* CoInAl₄ in Pm, No. 6: MACE-MPA-0 (machine-learned potential) cell volume per atom 17.3 Å3/atom
* C₆H₁₅Cl₃CuN₂O in Pna2₁, No. 33, at 1 GPa: rVV10 cell volume per atom 9.2 Å3/atom; vs observed: C6H15Cl3CuN2O (Pna21) at ambient pressure: volume 9.76 Å³/atom (93 K, diffraction)
* HfZr₅O₆ in P6̄2m, No. 189: SevenNet-0 (machine-learned potential) cell volume per atom 12.7 Å3/atom
* C₅H₇N₁₁O₆ in P1̄, No. 2, at 2 GPa: SCAN+rVV10 theoretical smallest direct gap 1.780 eV